DFT results

Task: estimate the PBEsol+DMFT result for CrFBr₂ (Immm) (lattice fixed to that of CrFCl₂).
Answer: computed band gap 1.75 eV

Q: What does SCAN+rVV10 give for HfZrVTe₆ (R3)?
A: The density of states within about 0.2 eV of the Fermi level is 0.397 states/eV per atom, the spin polarisation near the Fermi level is 55.73 % and the largest spin moment on one atom is 2.047 μB.

Task: estimate the EAM (force field) result for Fe₃CoNi₁₂ (P4/mmm).
Answer: shear modulus (Hill average) 72.53 GPa, Young's modulus (Hill average) 189.7 GPa, elastic constant C11 211.5 GPa, elastic constant C12 141.1 GPa, elastic constant C13 141.4 GPa and elastic constant C33 210.8 GPa

Task: estimate the N12-SX result for MgCo₂Sn (P4/mmm).
Answer: volume 13.7 Å³/atom

Experimentally, KNiF3 (Pm-3m) has an ordered moment of 2.2 μB (cubic, for Ni, 4.2 K).
Task: estimate the AM05+U result for perovskite potassium trifluoronickelate.
Answer: largest spin moment on one atom 1.827 μB

Q: What does HSE06 give for Ag₃NbO₄ (I4̄2m)?
A: The formation energy is -1.20 eV/atom.

Q: What does HSE06 give for RuSn₂ (I4/mcm)?
A: The density of states within about 0.4 eV of the Fermi level is 0.460 states/eV per atom, the shear modulus (Hill average) is 74.77 GPa, the Young's modulus (Hill average) is 190.7 GPa, the elastic constant C11 is 243.4 GPa, the elastic constant C12 is 102.0 GPa and the elastic constant C13 is 86.21 GPa.

Task: estimate the MACE-MPA-0 (machine-learned potential) result for Hf₂Nb₂WC₅ (R3m) (pressurized to 6 GPa).
Answer: volume 11.4 Å³/atom

Q: What does MS1 give for La5P4Sb (C2/m) (remark: doubtful: it includes the strain energy of another functional's geometry)?
A: The formation energy is -1.58 eV/atom.

Task: estimate the PBEsol result for Hf₂GaN (R3̄m) (-1.5% uniaxial deformation along [112̄0], cell otherwise fixed).
Answer: density of states within about 0.2 eV of the Fermi level 0.335 states/eV per atom, mean Fermi velocity 5.231 10⁵ m/s, energy relative to the unstrained cell 3.559 meV/atom and uniaxial stress, positive in tension -5.035 GPa

Task: estimate the PET-OMat-S (machine-learned potential) result for In₃Al₂P₅ (R3m) ((112̄0) plane strained biaxially by -2%).
Answer: energy relative to the unstrained cell 8.125 meV/atom and mean in-plane stress, positive in tension -2.756 GPa

Q: What does PET-OMat-S (machine-learned potential) give for La5OsSe4 (I4/m)?
A: The shear modulus (Hill average) is 30.59 GPa, the Young's modulus (Hill average) is 78.32 GPa, the elastic constant C11 is 122.2 GPa, the elastic constant C12 is 39.25 GPa, the elastic constant C13 is 24.84 GPa and the elastic constant C33 is 113.7 GPa.

Task: estimate the r2SCAN result for Ti₆CuRhPt₄ (Pmmm).
Answer: density of states within about 0.4 eV of the Fermi level 0.998 states/eV per atom and energy relative to the I4/mmm order -2.014 meV/atom

Q: What does LDA give for FeIr₂ (P3̄m1) (moments aligned in the same direction)?
A: The net magnetic moment is 0.61 μB/atom.

Task: estimate the DD-r²SCANH result for cadmium aluminum oxide (P2₁/m) ((001) plane strained biaxially by +2%).
Answer: computed band gap 5.40 eV

Task: estimate the PET-OMat-S (machine-learned potential) result for SiTa (I4̄m2).
Answer: volume 16.8 Å³/atom

Task: estimate the MACE-MPA-0 (machine-learned potential) result for In3SnBi (P21/m) (remark: doubtful: it relaxed to a cell whose proportions differ from the given one's by over 8%).
Answer: shear modulus (Hill average) 6.16 GPa, Young's modulus (Hill average) 17.47 GPa, Poisson's ratio (Hill average) 0.417, longitudinal speed of sound in a polycrystal 2.362 km/s, transverse speed of sound in a polycrystal 0.891 km/s and elastic Debye temperature 98.27 K

Task: estimate the HSE06+D3 result for Freon 13 (Cmc2₁) (pressurized to 4 GPa).
Answer: computed smallest direct gap 8.807 eV

Task: estimate the SevenNet-l3i5 (machine-learned potential) result for Zn₇CuO₈ (P4/mmm) ((110) plane strained biaxially by -1%).
Answer: energy relative to the unstrained cell 1.617 meV/atom and mean in-plane stress, positive in tension -2.559 GPa

Task: estimate the r²SCAN+D3(BJ) result for Bi4SSeTe4 (Cm).
Answer: formation energy -0.31 eV/atom

Q: What does PET-OMAD-S (machine-learned potential) give for Y3Pd2Cd4 (C2/m)?
A: The bulk modulus is 72 GPa.

Task: estimate the PBEsol result for PrAg₂Ga₂ (I4/mmm).
Answer: formation energy -0.36 eV/atom

Task: estimate the PBEsol result for MgNiGa₅ (P4/mmm).
Answer: formation energy -0.19 eV/atom

Q: What does PET-OMat-S (machine-learned potential) give for WCoGe (Pnma)?
A: The volume is 13.5 Å³/atom.

Task: estimate the r2SCAN result for NbWCo₁₀ (P312).
Answer: density of states within about 0.4 eV of the Fermi level 1.015 states/eV per atom, spin polarisation near the Fermi level -57.38 % and largest spin moment on one atom 1.638 μB

Task: estimate the PBEsol result for In5AlN6 (P3m1).
Answer: volume 14.7 Å³/atom

Task: estimate the PBEsol result for Mn₃AsCl₂Br (Pm) (lattice fixed to that of Cd₃AsCl₂Br).
Answer: mean distance to the nearest neighbour 2.492 Å and mean distance from the Mn site to its 4 nearest neighbours 2.569 Å

Measurements on GeO (amorphous) find a refractive index of 1.78.
Task: estimate the HSE06+BSE result for germanous oxide (P4/nmm).
Answer: reflectance at 589 nm 25.34 % and refractive index at 589 nm 3.027

Task: estimate the PBEsol result for TaNbAs2 (Imm2) (-2.4% biaxial strain in the (001) plane).
Answer: volume 16.7 Å³/atom

Task: estimate the r2SCAN result for HfPdFeGa (I-4m2).
Answer: density of states within about 0.4 eV of the Fermi level 0.587 states/eV per atom and largest spin moment on one atom 2.046 μB

In the lab, unstrained Ag2GeS3 (Cmc21) shows a band gap of 1.98 eV (optical absorption edge).
Task: estimate the evGW0@r²SCAN result for Ag₂GeS₃ (Cmc2₁) ((100) plane strained biaxially by +2.4%).
Answer: computed band gap 1.56 eV

Q: What does PBEsol give for Ta₂Co₂AlBi (I4̄2d)?
A: The computed smallest direct gap is 0.940 eV.